Calculations on Cu2ZnAlGa (Fmm2) with OFR2 yield a N(E) within ~0.4 eV of EF of 0.263 states/eV per atom.

With DFT-HSE06, we obtain for a neutral Ti-on-S antisite (4-fold site) in a sheet of TiS3 (32-atom cell) a theoretical max. energy gap near EF of 0.782 eV, a theoretical energy gap between occupied and unoccupied states of 0.782 eV, a total spin magnetic moment of the cell of 2 μ_B and a largest local spin magnetic moment μ_spin of 0.734 μ_B.

Calculations on CuSbSe (Pmn21) with DFT-r2SCAN yield a formation enthalpy of -0.1 eV atom⁻¹.

With DFT (LDA), we obtain for a phosphorus atom occupying an oxygen lattice site (P(O)) (3-fold site) in M-type LuTaO4 (C2/c) (site fraction 1/16) a theoretical energy gap between occupied and unoccupied states of 0.217 eV.

With r2SCAN+rVV10, we obtain for a lead atom occupying an aluminum lattice site (Pb(Al)) in CuZn2AlTe4 (I-42m) (site fraction 1/5) a substitutional energy of 1.6 eV.

With optB86b-vdW, we obtain for a neutral silicon-site vacancy (V(Si)) (site 3 of 4) in SnGeSi4 (P-3m1) (36-site supercell) a N(E) within ~0.4 eV of EF of 0.193 states/eV per atom.

Calculations on a nanosheet of Hf5Se6Te4 (Cm) (2-layer) with DFT (LDA) yield a WF of 5.2 eV.

Calculations on a neutral Sb-on-Ga antisite (site 4 of 5) in Ga5P4Sb (Cm) (30-atom cell) with DFT-HSE06 yield a theoretical max. energy gap near EF of 0.808 eV and a theoretical energy gap between occupied and unoccupied states of 0.808 eV.

With DFT-r2SCAN, we obtain for Hg2Zn3SeS2Te2 (Cm) an electron band mass of 0.07 m_0.

With DFT-r2SCAN, we obtain for the (001) surface plane of PtCu3Zn (C2/m) (film 16.5 angstroms in thickness) a mean NN distance of 2.527 angstrom, a slab thickness d between the centres of the outermost atoms of 15.30 angstrom and a minimum atomic pair distance r_min of 2.471 angstrom.

With DFT-HSE06, we obtain for a nanosheet of CoI3 (C2/m) (thickness 1 layer) (remark: doubtful) an electron band mass of 8.21 m_0.

With MACE-MPA-0 (machine-learned potential), we obtain for the (10-10) surface plane of Pd6InBi2 (P-62m) (film 13.0 angstroms in thickness) a surface energy σ of 0.9 J/m^2.

Calculations on a tin atom occupying a gallium lattice site (Sn(Ga)) in WRu2Ga (P4/mmm) (site fraction 1/8) with DFT-r2SCAN yield a N(E) within ~0.4 eV of EF of 0.601 states/eV per atom.

With mBEEF, we obtain for Ag2In2GeO6 (C2/m) an electron band mass of 0.38 m_0.

Calculations on the (100) surface of Cr8N (P42/mnm) (16.5 Å film) with OFR2 yield a WF of 4.7 eV.

Calculations on a neutral aluminum antisite on the chromium site (Al(Cr)) in CrFe2Al (P4/mmm) (32-atom supercell, referenced to the pure elements) with BEEF-vdW (remark: doubtful: it includes the strain energy of another functional's geometry) yield a ΔEf of -1.4 eV.

Calculations on the (010) surface plane of BiSO3F (P21/m) (film 14.2 angstroms in thickness) with DFT-HSE06 yield an EA of 2.8 eV.

Calculations on a slab cut parallel to the (100) plane of VGeSb (slab thickness of about 7 Å, indexed in the ordered cell, V atoms nearest the surface replaced with Ta) with DFT-r2SCAN yield a WF of 4.3 eV.

Calculations on a neutral yttrium antisite on the aluminum site (Y(Al)) in YPd2Al (P63/mmc) (32-site supercell) with LAK yield a N(E) within ~0.4 eV of EF of 0.517 states/eV per atom.

With evGW0@r2SCAN, we obtain for BeCd4S5 (I-4) a theoretical energy gap of 2.8 eV.

Calculations on TiNb3C2N2 (I4/mmm) with DFT-PBEsol yield a N(E) within ~0.4 eV of EF of 0.408 states/eV per atom.

Calculations on the (100) surface of SrZn2GeSi (I4mm) (8.7 Å film) with DFT-r2SCAN yield a mean NN distance of 2.627 angstrom, a slab thickness d between the centres of the outermost atoms of 6.623 angstrom and a minimum atomic pair distance r_min of 2.414 angstrom.

Calculations on the (001) surface plane of Ca2W2N5 (C2/m) (film 5.7 angstroms in thickness) with DFT-r2SCAN yield a surface energy σ of 0.9 J/m^2.

Calculations on W5S7Se3 (Cm) with TM yield a theoretical minimum direct energy gap of 1.780 eV. In the lab, WS1.4Se0.6 (alloy, P63/mmc) shows an optical gap of 1.81 eV (1 layer, micro-photoluminescence peak).